Computed values

HSE run on CoGe [Pnma], -2% biaxial strain in the (010) plane finished: atomic volume = 12 A^3/atom
GGA-PBEsol run on CaNbO3 [I4/mcm] finished: atomic volume = 12 A^3/atom
r²SCAN run on CaCd3O4 [Pmmm] finished: ρ_calc = 6.951 g cm⁻³, average nearest-neighbor distance ⟨dNN⟩ = 2.357 angstrom, unit cell dimension a = 3.353 angstrom, unit-cell parameter b = 4.735 angstrom, c-axis lattice parameter = 6.641 angstrom, average nearest-neighbor distance at the 6-coordinate Ca site = 2.364 angstrom
GGA-PBEsol run on tetragonal nickel monoxide [P4₂/mmc, #131] finished: atomic volume = 10 A^3/atom; vs expt.: NiO (Fm-3m): volume 9.12 Å³/atom (diffraction)
GGA-PBEsol run on cubic FeRuZrSc [F4̄3m, #216] finished: calculated bandgap = 0.0 eV
PET-OMat-S (machine-learned potential) run on tetragonal Mo₂WVSi₈ [P4/mmm, #123] (remark: without LO-TO splitting) finished: highest phonon wavenumber at q = 0 (without LO–TO splitting) = 417 cm-1
GGA-PBEsol run on rhombohedral Ti₃Si₄C₇ [R3m, #160], +2% biaxial (101̄0) strain at constant perpendicular cell length (remark: without LO-TO splitting) finished: highest phonon wavenumber at q = 0 (without LO–TO splitting) = 806 cm-1
r²SCAN run on tetragonal Ga₄BaSi₃ [P4/mmm, #123] finished: density of electronic states g(E) within roughly 0.2 eV on either side of the Fermi level = 0.280 states/eV per atom
r²SCAN+D3(BJ) run on tetragonal AlV₂ [I4/mmm, #139] finished: density of electronic states g(E) within roughly 0.2 eV on either side of the Fermi level = 0.817 states/eV per atom, avg. Fermi velocity vF = 3.002 10⁵ m/s, intraband plasma frequency ωp (isotropic average) = 4.172 eV, ħω_p,ab = 4.884 eV, Drude plasma energy ħω_p along the c axis = 2.127 eV, ρ × λ (directional average) = 10.46 10⁻¹⁶ Ω m²
v2-sregTM run on tetragonal SnSi₄C₅ [I4̄, #82] (remark: doubtful) finished: conduction-band effective mass = 0.31 m_e
r²SCAN run on rhombohedral TlO₃Cl [R3m, #160] (remark: without LO-TO splitting) finished: highest phonon wavenumber at q = 0 (without LO–TO splitting) = 929 cm-1
DD-RSH-CAM run on tetragonal Ga₂InP₃ [I4̄m2, #119], (001) plane strained biaxially by +2.4% finished: calculated smallest valence-to-conduction band gap at the same k-point = 1.712 eV
r²SCAN run on hexagonal MoZnN₂ [P6₃/mmc, #194] finished: conduction-band effective mass = 0.53 m_e
HSE run on orthorhombic AlAuZnCa [Cmc2₁, #36] finished: calculated bandgap = 0.0 eV
r²SCAN run on trigonal Ga₂BP₃ [P3m1, #156], [0001] axis strained uniaxially by +1.2% finished: average lateral strain = -0.219 %
HSE run on tetragonal Al₂CoLaAg [P4/mmm, #123] (remark: doubtful: it includes the strain energy of another functional's geometry) finished: formation energy = -0.2 eV per atom
r²SCAN run on orthorhombic Mo₂Ti [Cmcm, #63] finished: density of electronic states g(E) within roughly 0.2 eV on either side of the Fermi level = 0.824 states/eV per atom
PET-MAD-S 1.6 (machine-learned potential) run on SrTlGaP2 [C2/m] finished: formation energy = -0.7 eV per atom
HSE run on hexagonal CoRhTa [P6₃/mmc, #194], (0001) plane strained biaxially by +1.5% finished: calculated bandgap = 0.0 eV
r²SCAN run on SiGe [P21] finished: atomic volume = 20 A^3/atom
PBEsol+SOC run on Sr2CaBN3 [P4/mmm] (remark: doubtful) finished: directional harmonic mean hole mass ⟨1/mh*⟩⁻¹ = 0.649 m_e
PET-OMAD-S (machine-learned potential) run on orthorhombic MgCd₅S₄Te₂ [Pmm2, #25] finished: formation energy = -0.6 eV per atom
MACE-MPA-0 (machine-learned potential) run on Cd3SbBr2Cl [Pm] finished: atomic volume = 40 A^3/atom
r²SCAN run on orthorhombic W₂TiC₂ [Immm, #71], fixed TiV₂C₂ cell finished: average nearest-neighbor distance ⟨dNN⟩ = 2.027 angstrom, average nearest-neighbor distance at the 4-coordinate W site = 2.068 angstrom
GGA-PBEsol run on W3In [Pm-3n] (remark: without LO-TO splitting) finished: highest phonon wavenumber at q = 0 (without LO–TO splitting) = 221 cm-1
GGA-PBEsol run on orthorhombic ferric niobate [Cmmm, #65] (remark: not the ground state) finished: net magnetic moment μ = 0.8 Bohr magnetons per atom
HSE run on tetragonal SnAuIn [I4/mmm, #139] finished: atomic volume = 23 A^3/atom
HSE run on rhombohedral KBrCl₂ [R3̄m, #166], fixed RbBrCl₂ cell finished: calculated smallest valence-to-conduction band gap at the same k-point = 3.972 eV
optB86b-vdW run on monoclinic Mg₈SeSTe₆ [Pm, #6] finished: calculated bandgap = 2.4 eV
r²SCAN+rVV10 run on TeSe2 [C2] finished: atomic volume = 29 A^3/atom
PET-MAD-S 1.6 (machine-learned potential) run on CuCd2GaSe4 [I-4] finished: C44 = 30.00 GPa, VRH Poisson's ratio = 0.337, longitudinal sound velocity vl (polycrystalline) = 3.864 km s⁻¹, speed of sound (shear waves, polycrystal) = 1.917 km s⁻¹, Debye temperature ΘD from the average sound velocity = 218.8 K
HSE06+D3(BJ) run on La3N2 [R-3m] finished: atomic volume = 22 A^3/atom